At the DFT-r2SCAN level, BaZrNbSe5 [P-1, No. 2] shows a V/N of 27.8 Å³ per atom.

At the r2SCAN+rVV10 level, FeS2 (001) [I-42d, No. 122] shows a surface energy σ of 0.13 J/m2.

According to DFT-r2SCAN, La2Dy2Mg2InAl [P-4m2] has a shear modulus of 29.4 GPa and a Young's modulus E of 73.6 GPa.

At the r2SCAN+rVV10 level, BaLaNbO5 [P4/nmm, No. 129] shows a calculated density of 4.83 g/cm^3, a formation energy ΔEcp relative to the most competing phases of 44 meV per atom and a cohesive energy per atom of 6.82 eV/atom.

According to r2SCAN+U, Li2Ni2Mo3O12 [C2/c] has a computed electronic band gap of 3.42 eV.

According to DFT-r2SCAN, CdFe2Te4 [I-4, No. 82] has a largest atom-resolved magnetic moment of 3.43 μB, a magnetization of 0.00 T and an energetic preference for ferromagnetism over the lowest-lying alternative ordering of -392 meV per magnetic atom.

At the DD-RSH-CAM with spin-orbit coupling level, ZnBe3P2N6 [P1, No. 1] shows a computed electronic band gap of 6.89 eV.

At the DFT-r2SCAN level, Cs3AgO (10-10) [P6_3/mmc, No. 194] shows a surface energy σ of 0.10 J/m2.

At the DFT-r2SCAN level, CuP3Se2S6 [P21212] shows a computed min. direct gap of 1.67 eV.

According to DFT-r2SCAN, MnAl2 [P4/mmm, No. 123] (NSP calculation) has an E_f of -0.04 eV/atom.

At the DFT-r2SCAN level, Mn2GaB2 [Cmmm, No. 65] shows an E_f of -0.29 eV/atom.

According to DFT-r2SCAN, Bi2O2Se [I4/mmm] has an E_f of -1.05 eV/atom. Experiment gives Bi2O2Se (I4/mmm) a formation enthalpy of -437.7 kJ/mol (298 K, temperature dependence of measured decomposition pressure).

According to r2SCAN+U, BaLaMnF7 [P-1, No. 2] has a V/N of 14.9 Å³ per atom.

At the DFT-r2SCAN level, Al3O4 [C2/m, No. 12] shows an E_f of -3.10 eV/atom.

At the DFT-PBEsol level, MgScV2MoN5 (10-13) [P6_3mc, No. 186] shows a surface energy σ of 2.10 J/m2.

According to DFT-r2SCAN, Ti11Co2NiC11 [P4/mmm, No. 123] has a calculated density of 5.36 g/cm^3, a formation energy ΔEcp relative to the most competing phases of 47 meV per atom, a cohesive energy per atom of 6.79 eV/atom and a DOS at the Fermi level of 0.28 per eV per atom.

At the DFT-PBEsol level, FeRhBe2 [Fm-3m] (remark: the magnetic order is undecided) shows a net magnetic moment μ of 0.53 μB/atom.

According to DFT-r2SCAN, Ti6Mo2Ge (02-21) [R-3, No. 148] has a surface energy σ of 2.10 J/m2.

At the DFT-HSE06 level, MgZr(BO3)2 [C2/c, No. 15] shows a computed electronic band gap of 5.63 eV.

At the DFT-r2SCAN level, Ga2Te3 (100) [Imm2, No. 44] shows a surface energy σ of 0.29 J/m2.

At the DFT-r2SCAN level, the (010) surface of TiMoMnRu3Ga2 [Cmme] shows a surface energy σ of 2.26 J/m2.

According to DFT-r2SCAN, HoMnB4 [Pbam] has a bulk modulus B of 193 GPa.

According to DFT-HSE06, Li4SnTe4 [Aea2, No. 41] has a computed min. direct gap of 1.98 eV, a calculated density of 4.01 g/cm^3 and a formation energy ΔEcp relative to the most competing phases of 10 meV per atom.

According to DFT-r2SCAN, the (111) surface of Mo6Co5Si7 [C2/m] (no spin) has a surface energy σ of 2.60 J/m2.

At the DFT-r2SCAN level, ScPt4Al [P4/mmm] shows a calculated density of 15.42 g/cm^3, a cohesive energy per atom of 6.19 eV/atom and a DOS at the Fermi level of 0.182 per eV per atom.

At the DFT-r2SCAN level, Ti2VCo3H5 [P4/nmm, No. 129] shows a V/N of 8.2 Å³ per atom.

According to DFT-r2SCAN, GdY3RuI5 [P1, No. 1] has a largest atom-resolved magnetic moment of 7.04 μB, a magnetization of 0.00 T and an energetic preference for ferromagnetism over the lowest-lying alternative ordering of -9 meV per magnetic atom.

According to DFT-r2SCAN, Fe5Pt2 [C2/m, No. 12] has an E_f of -0.20 eV/atom.

According to DFT-PBEsol, the (101) surface of ScCoPd2 [P4/mmm] has a surface energy σ of 2.02 J/m2.

At the G₀W₀@r2SCAN, before the exciton level, C26H22O2N6S16 [P-1] shows a computed fundamental gap from G0W0 without electron–hole interaction of 2.14 eV.

At the r2SCAN+U+rVV10 level, KV3Si6O17 [C2/m, No. 12] shows a calculated density of 3.21 g/cm^3 and a formation energy ΔEcp relative to the most competing phases of 30 meV per atom.

At the DFT-r2SCAN level, FeIr2B [P-6m2] shows a shear modulus of 134 GPa and a Young's modulus E of 345 GPa.